DFT results

monoclinic BaZrAsPO₈ (space group No. 8)
functional: DD-PBE0
calculated band gap: 7.8 eV

hexagonal Sc₃AuGa₃Si₂ (space group No. 189)
functional: PET-OMat-S (machine-learned potential)
bulk modulus: 89 GPa

tetragonal ScNb₂Si₂ (space group No. 127)
functional: LDA
mean atomic volume: 16 A^3/atom

rock-salt strontium oxide (space group No. 225), uniaxial ε_[110] = +1%, ε⊥ = 0
functional: SG4
strain-induced change in total energy: 0.739 meV atom⁻¹
applied uniaxial stress (σ > 0 for tension): 1.617 GPa

tetragonal perovskite SRO (space group No. 140)
functional: HSE06
net magnetization: 0.4 μB per atom
lab value: SrRuO3 (orthorhombic distorted perovskite (GdFeO3 type), Pnma): saturation moment per atom = 0.28 μB (high-field magnetization)

rhombohedral Hg₃Zn₂S₅ (space group No. 160), in the Hg₃Zn₂Se₅ lattice
functional: HISS+SOC
calculated band gap: 1.1 eV

tetragonal Zr₂TiCu (space group No. 123), +2% (100) biaxial strain
functional: HSE06
remark: without LO-TO splitting
highest-frequency Γ mode without LO–TO splitting: 231 1/cm

HgZn4Te5 (space group R3m), +3% uniaxial strain along [1-100]
functional: vdW-DF-C09
strain-induced change in total energy: 4.541 meV atom⁻¹
applied uniaxial stress (σ > 0 for tension): 1.715 GPa

monoclinic Ca₂Zn₃CdSe₂Te₄ (space group No. 5)
functional: PET-OMat-S (machine-learned potential)
ΔEf: -0.8 eV/atom

rhombohedral La₆IrO₁₂ (space group No. 148)
functional: PBEsol
stiffness matrix element C44: 53.08 GPa
highest spin magnetic moment among all atomic sites: 1.296 Bohr magnetons
isotropic Poisson ratio (VRH): 0.325
longitudinal wave speed cL in a polycrystal: 5.437 km/s
speed of sound (shear waves, polycrystal): 2.770 km/s
Debye temperature ΘD from the average sound velocity: 369.6 K

trigonal Mg₆Pd₂Zn (space group No. 164)
functional: HISS
density of electronic states g(E) within roughly 0.2 eV on either side of the Fermi level: 0.247 states/eV per atom

monoclinic Sr₄PtPd (space group No. 12)
functional: HSE06
calculated band gap: 0.0 eV

tetragonal magnesium boron nitride (Mg₃BN₃) (space group No. 123), +0.8% (001) biaxial strain
functional: MS0
mean atomic volume: 11 A^3/atom
lab value: unstrained Mg3BN3 (P63/mmc): volume = 12.46 Å³/atom (diffraction)

tetragonal AlPt₂Ga (space group No. 139)
functional: HSE06
density of electronic states g(E) within roughly 0.2 eV on either side of the Fermi level: 0.293 states/eV per atom
mean magnitude of the group velocity on the Fermi surface: 11.54 10⁵ m/s

AgHg2AlTe4 (space group I-42m)
functional: OFR2
mean atomic volume: 32 A^3/atom

Cs4TeSe (space group P4/mmm)
functional: vdW-DF-cx
GH: 4.04 GPa
E_Hill: 11.08 GPa
stiffness matrix element C11: 19.34 GPa
stiffness matrix element C12: 13.45 GPa
stiffness matrix element C13: 10.29 GPa